Simulation summary

orthorhombic Hf$_{6}$TeSe$_{3}$ (No. 38) by r²SCAN+rVV10 (remark: doubtful: it includes the strain energy of another functional's geometry) -> formation energy -0.98 eV per atom
Au2In3Sb (P-4m2) by HSE06 -> formation energy -0.19 eV per atom
tetragonal Zr$_{2}$CuAs$_{4}$ (No. 115) by r²SCAN+SOC -> formation energy -0.81 eV per atom
monoclinic Cd$_{2}$Si$_{2}$BiAs$_{3}$ (No. 5) by r2SCAN -> formation energy -0.08 eV per atom
orthorhombic Eu$_{2}$Pd$_{3}$ (No. 71) by HSE06 -> formation energy -0.76 eV per atom
marcasite-type OsSb$_{2}$ by PBEsol -> formation energy 0.00 eV per atom; vs experiment: formation enthalpy = -22.2 kJ/mol (powder, high-temperature direct synthesis calorimetry)
tetragonal BeZn$_{3}$Te$_{4}$ (No. 115) by PBEsol -> formation energy -0.37 eV per atom
tetragonal ZrCu$_{6}$Al (No. 123) by WC (remark: doubtful: it includes the strain energy of another functional's geometry) -> formation energy -0.07 eV per atom
tetragonal RuGa$_{2}$ (No. 123) by GAM -> formation energy -0.34 eV per atom; vs experiment: RuGa2 (Fddd): formation enthalpy = -123 kJ/mol, or -0.4249 eV/atom (powder, high-temperature direct synthesis calorimetry)
tetragonal SrPdZnAl2 (I4mm) by PET-OMat-S (machine-learned potential) -> formation energy -0.51 eV per atom
monoclinic SrPbHgO$_{2}$ICl (No. 8) by optB88-vdW (remark: doubtful: it includes the strain energy of another functional's geometry) -> formation energy -1.66 eV per atom
monoclinic ZrSnO$_{4}$ (No. 15) by PBEsol -> formation energy -2.57 eV per atom
tetragonal RhNi$_{2}$Mg$_{3}$ (No. 123) by PBEsol -> formation energy -0.21 eV per atom
Sc3PdAl3Si2 (P-62m) by PBEsol -> formation energy -0.84 eV per atom
tetragonal SrHN (No. 107) by PBEsol+D3(BJ) (remark: doubtful: it includes the strain energy of another functional's geometry) -> formation energy -0.85 eV per atom
tetragonal PtAl$_{4}$Sn (No. 123) by PBEsol -> formation energy -0.38 eV per atom